Task: estimate the MACE-MPA-0 (machine-learned potential) result for tetragonal PbSe5Sr4 (I4/m).
Answer: bulk modulus B_0 44 GPa

Task: estimate the SevenNet-l3i5+D3(BJ) (machine-learned potential) result for CsSr2O6I (R-3).
Answer: bulk modulus B_0 53 GPa

Q: What does DFT (PBEsol) give for SrCaSn2O6 (Amm2)?
A: The bulk modulus B_0 is 136 GPa.

Task: estimate the DFT (PBEsol) result for tetragonal BrCl5Cs2Ru (I4mm).
Answer: bulk modulus B_0 12 GPa

Q: What does DFT (PBEsol) give for trigonal Ba2O9Sn2SrTi (P-3m1)?
A: The bulk modulus B_0 is 163 GPa.

Q: What does DFT (PBEsol) give for cubic Fe4MgTi (F-43m) (remark: doubtful)?
A: The bulk modulus B_0 is 165 GPa.

Task: estimate the MACE-MPA-0 (machine-learned potential) result for triclinic Pt3S2Se6 (P1).
Answer: bulk modulus B_0 59 GPa

Q: What does DFT (PBEsol) give for hexagonal AlBaPd2 (P6_3/mmc)?
A: The bulk modulus B_0 is 59 GPa.

Task: estimate the DFT (PBEsol) result for tetragonal PtRh2V (P4/mmm).
Answer: bulk modulus B_0 288 GPa

Task: estimate the rVV10 result for trigonal Se6VZr2 (P-31m).
Answer: bulk modulus B_0 38 GPa

Q: What does PET-OMAD-S (machine-learned potential) give for HfIr3 (Pm-3m)?
A: The bulk modulus B_0 is 273 GPa.
In experiments on HfIr3 (Pm-3m), the bulk modulus is 297.9 GPa (sound velocity).

Task: estimate the DFT (PBEsol) result for In2GaAlSb3As (P1).
Answer: bulk modulus B_0 50 GPa

Q: What does DFT (PBEsol) give for tetragonal AgAl2LiS4 (I-4)?
A: The bulk modulus B_0 is 59 GPa.

Q: What does DFT (PBEsol) give for orthorhombic N2ScY (Pmmm)?
A: The bulk modulus B_0 is 188 GPa.

Task: estimate the MACE-MPA-0 (machine-learned potential) result for orthorhombic La3P2Se (Immm).
Answer: bulk modulus B_0 72 GPa

Q: What does Stillinger-Weber (force field) give for tetragonal Cd5SeTe4 (I-4)?
A: The bulk modulus B_0 is 45 GPa.

Q: What does DFT (PBEsol) give for tetragonal PdRh2 (I4/mmm)?
A: The bulk modulus B_0 is 258 GPa.

Q: What does Stillinger-Weber (force field) give for trigonal Cd5S2Te4Zn (P3m1)?
A: The bulk modulus B_0 is 49 GPa.

Q: What does PET-OMat-S (machine-learned potential) give for tetragonal AlHfZn (I4mm)?
A: The bulk modulus B_0 is 94 GPa.

Task: estimate the SevenNet-l3i5 (machine-learned potential) result for hexagonal Ni3W (P6_3/mmc).
Answer: bulk modulus B_0 248 GPa

Q: What does DFT (PBEsol) give for monoclinic Ba3Ca4Sn4Sr (Pm)?
A: The bulk modulus B_0 is 30 GPa.

Task: estimate the DFT (PBEsol) result for orthorhombic HfOTi2 (Cmmm).
Answer: bulk modulus B_0 162 GPa

Q: What does PET-OMat-S (machine-learned potential) give for monoclinic As2Ba (P2_1/m)?
A: The bulk modulus B_0 is 36 GPa.

Task: estimate the SG4 result for tetragonal GeIn2Te (I-42d).
Answer: bulk modulus B_0 42 GPa